First-principles data

Li2Mn5O10 in P-1; r2SCAN+U; modulus of elasticity in shear: 62 GPa; Young's modulus: 158 GPa
MnFeNiSi in F-43m; r²SCAN; maximum atomic magnetic moment μ_max: 3.19 Bohr magnetons; spontaneous magnetization: 1.31 T; magnitude of the spin polarisation P at the Fermi energy: 100 %; energy by which FM order is favored over the best competing order: 78 meV per magnetic atom
HfSnS3 in Pnma; HSE06+D3; enthalpy of formation: -1.29 eV per atom
K2NiTe2 in Immm; r2SCAN+rVV10 with independent particles and HSE06's gap, at long wavelengths; independent-particle birefringence Δn in the long-wavelength limit: 0.740; independent-particle refractive index in the long-wavelength limit: 2.42
CaNd3Sc4Te8 in P-3m1; r2SCAN, from the optical spectrum; intraband plasma energy ħω_p: 2.23 eV
LuHO in Pnma, (011) slab; r²SCAN; ionisation energy: 5.61 eV
WO2 in C2/c; r2SCAN+U; average volume per atom: 13.1 Å³/atom [lab value: WO2 (P21/c): volume = 11.09 Å³/atom (diffraction)]
Cs2TlGaTe4 in C2/c, temperature: 300; Boltzmann equation in PET-MAD, on a structure that the potential relaxed and DFT didn't; average phonon thermal conductivity at 300 K from Boltzmann transport with an ML potential: 0.21 W/(m·K); κ_ph at 300 K along the most thermally conductive direction, from the BTE using a machine learning potential (MLP): 0.24 W/(m·K); MLIP-BTE phonon thermal conductivity at 300 K, minimised over all directions: 0.18 W/(m·K); max-to-min anisotropy ratio of the phonon thermal conductivity at 300 K from BTE calculations with a machine-learned force field: 1.32; average lattice thermal conductivity without isotope scattering at 300 K from the Boltzmann transport equation with a machine-learned interatomic potential: 0.22 W/(m·K); phonon ⟨Γ/ω⟩ at 300 K (MLIP, BTE): 5.96 %
Cu3Zn2Ga in P4/mmm; r²SCAN; average volume per atom: 12.7 Å³/atom
delafossite CuAlO2 in R-3m; r²SCAN; direction-averaged CLTE at 300 K (full QHA with r2SCAN): 6.6 ×10⁻⁶ K⁻¹; percentage of the positive CTE contribution offset by negative-Grüneisen modes at 300 K (r2SCAN): 0.00 %; r2SCAN lattice thermal conductivity to linear CTE ratio κ_L/α at 300 K: 9.67 MW/m [lab value: linear thermal expansion coefficient = 11.2 10⁻⁶/K (delafossite, along a, 298 to 1273 K)]
Ca8Cr3RhV4O24 in P-1; r²SCAN; enthalpy of formation: -2.82 eV per atom
Ba5AgV3O12 in P6_3/m; r2SCAN+U; K_0: 57 GPa
MgIn2GeP4 in Pmn2_1; r²SCAN; crystal density: 3.91 g/cm3; formation energy with respect to competing phases: 6 meV per atom; cohesion energy: 3.38 eV per atom
KLaIn4I8 in I-4; r2SCAN+rVV10; average volume per atom: 38.6 Å³/atom
SnGeO4 in P2/c, temperature: 300, bands: hse06, carriers: electrons, doping: 19; derived from HSE06 and from r2SCAN's bands fitted to HSE06's (with spin-orbit coupling); calculated fundamental gap including spin–orbit effects: 3.53 eV
Y2AlTeSeBr3Cl2 in C2; r²SCAN; average volume per atom: 34.0 Å³/atom
PbTe2 in Pa-3; r²SCAN; K_0: 32 GPa
Mg3VO4 in P2/c, start: r²SCAN; DFT (r2SCAN); band gap of the r2SCAN starting point for G0W0: 2.17 eV
Ca2Pb3O8 in C2/m, temperature: 300; Boltzmann equation in r2SCAN; directionally averaged lattice thermal conductivity κ_L at 300 K from the r2SCAN phonon BTE: 5.31 W/(m·K); lattice thermal conductivity along the least conductive direction at 300 K (r2SCAN): 1.28 W/(m·K); r2SCAN anisotropy ratio (max/min) of the lattice thermal conductivity κ_L at 300 K: 7.6; average frequency-normalised phonon broadening at 300 K at the r2SCAN level: 2.4 %; Wigner coherence term as a fraction of the total lattice thermal conductivity at 300 K (r2SCAN, Boltzmann transport): 6.00 %
NbVN in P4/nmm; PBEsol; modulus of elasticity in shear: 158 GPa; Young's modulus: 400 GPa
ScCu3Ga2 in P-3m1; r²SCAN; mean imaginary relative permittivity ε″ due to interband transitions in the 800–2500 nm range: 44.8; mean absorption cross section per unit volume of a small sphere in water at wavelengths from 700 to 1350 nm: 3.9 μm² per μm³; mean absorption cross section per unit volume of a small sphere in water at wavelengths from 400 to 700 nm: 23.2 μm² per μm³
Ca5La3Cu8O16 in P4/mmm; r2SCAN+U; modulus of elasticity in shear: 62 GPa; Young's modulus: 162 GPa
MgAlPS in R3m, temperature: 300; Boltzmann equation in r2SCAN; orientationally averaged κ_lat at 300 K from r2SCAN: 41.2 W/(m·K); 300 K lattice thermal conductivity (LTC) in the lowest-κ direction from r2SCAN Boltzmann transport calculations: 32.12 W/(m·K); anisotropy factor κ_lat(max)/κ_lat(min) at T = 300 K from the BTE with the r2SCAN meta-GGA: 1.43; average frequency-normalised phonon linewidth at 300 K (Boltzmann transport, r2SCAN): 0.45 %; Wigner coherence term as a fraction of the total lattice thermal conductivity at 300 K (r2SCAN, Boltzmann transport): 0.24 %
MgTa2O4 in Pbcn; HSE06; calculated direct band gap: 2.65 eV